With DFT-LDA, we obtain for TiVTaC3 (Imm2) (remark: doubtful: it includes the strain energy of another functional's geometry) a ΔEf of -0.71 eV/atom.
Calculations on triclinic AgGaGeS3Se (P1) with PET-OMat-S+D3(BJ) (machine-learned potential) yield a ΔEf of -0.47 eV/atom.
Calculations on monoclinic ordered Pb2CdSe2.5S0.5 (C2/m) with SevenNet-0 (machine-learned potential) yield a ΔEf of -0.54 eV/atom.
With SCAN, we obtain for Pb5SnS6 (C2/m) (remark: doubtful: it includes the strain energy of another functional's geometry) a ΔEf of -0.59 eV/atom.
Calculations on orthorhombic CGe4SiSn2 (Fmm2) with WC yield a ΔEf of 0.31 eV/atom.
Calculations on monoclinic ordered SnZr0.5Ti0.5S2Se2 (C2/m) with HSE06+D3(BJ) yield a ΔEf of -0.96 eV/atom.
Calculations on monoclinic Cl2INZn3 (Pm) with r2SCAN meta-GGA (remark: doubtful: it includes the strain energy of another functional's geometry) yield a ΔEf of -0.76 eV/atom.
Calculations on La3YIn4S12 (Pm) with DFT (PBEsol) yield a ΔEf of -1.39 eV/atom.
Calculations on orthorhombic PdV (Pmma) with MACE-MPA-0 (machine-learned potential) yield a ΔEf of -0.17 eV/atom.
With r²SCAN+SOC, we obtain for orthorhombic Si2TaTiW2 (Fmm2) a ΔEf of -0.44 eV/atom.
Calculations on tetragonal AgCuIn2Te4 (I-42m) with HSE06 hybrid DFT yield a ΔEf of -0.42 eV/atom.
With HSE06 hybrid DFT, we obtain for cubic Co7Mn (Fm-3m) a ΔEf of -0.20 eV/atom.
With r2SCAN meta-GGA, we obtain for rhombohedral F3Li3MoS3 (R3) a ΔEf of -1.87 eV/atom.
Calculations on rhombohedral MgSe5Sn4 (R-3m) with DFT (PBEsol) yield a ΔEf of -0.58 eV/atom.
With HSE06 hybrid DFT, we obtain for tetragonal ordered ZnS0.5Se0.25Te0.25 (I-42m) a ΔEf of -0.80 eV/atom.
With PET-MAD-S 1.6 (machine-learned potential), we obtain for orthorhombic Mg3Pd6TiZr2 (Immm) a ΔEf of -0.66 eV/atom.
With r2SCAN meta-GGA, we obtain for monoclinic ordered Ta0.5Nb0.5WC (Pm) a ΔEf of -0.37 eV/atom.
With HSE06 hybrid DFT, we obtain for trigonal C6HfNbTa4 (P3m1) (remark: doubtful: it includes the strain energy of another functional's geometry) a ΔEf of -0.80 eV/atom.
With PBEsol+D3, we obtain for tetragonal BaCuGe3 (I4mm) (remark: doubtful: it includes the strain energy of another functional's geometry) a ΔEf of -0.41 eV/atom.
With PET-OMAD-S (machine-learned potential), we obtain for YGa3 (Pm-3m) a ΔEf of -0.58 eV/atom.
With DFT (PBEsol), we obtain for NiB (Pnma) a ΔEf of -0.30 eV/atom. In experiments on NiB (Cmcm), the formation enthalpy is -46 kJ/mol, or -0.2384 eV/atom (quoted from thermochemical reference data).
With TPSS, we obtain for rhombohedral AgAl3Ti2 (R-3m) (remark: doubtful: it includes the strain energy of another functional's geometry) a ΔEf of -0.27 eV/atom.
Calculations on In2Ge2ScGaTe6 (C2) with revTPSS (remark: doubtful: it includes the strain energy of another functional's geometry) yield a ΔEf of -0.37 eV/atom.
Calculations on cubic CoGaSn (F-43m) with r2SCAN meta-GGA yield a ΔEf of -0.02 eV/atom.
Calculations on triclinic strontium magnesium molybdate (P-1) with WC (remark: doubtful: it includes the strain energy of another functional's geometry) yield a ΔEf of -2.73 eV/atom.
With r²SCAN+SOC, we obtain for monoclinic AcAgKScSe4 (P2/m) a ΔEf of -1.61 eV/atom.
Calculations on orthorhombic HfOTi2 (Cmmm) with DFT-LDA yield a ΔEf of -1.70 eV/atom.
Calculations on monoclinic ordered Hf0.5Zr0.5Se1.75Te0.25 (Pm) with rVV10 yield a ΔEf of -1.23 eV/atom.
Calculations on Tl2Se5 (I4/m) with DFT (PBEsol) yield a ΔEf of -0.06 eV/atom.
Calculations on monoclinic Nb3S10V (Pm) with r2SCAN meta-GGA (remark: doubtful: it includes the strain energy of another functional's geometry) yield a ΔEf of -0.83 eV/atom.
With OFR2, we obtain for Au3SnBi2 (I4/mmm) a ΔEf of -0.04 eV/atom.
With PET-MAD-S 1.6 (machine-learned potential), we obtain for trigonal AlAsIn2P2 (P3m1) a ΔEf of -0.46 eV/atom.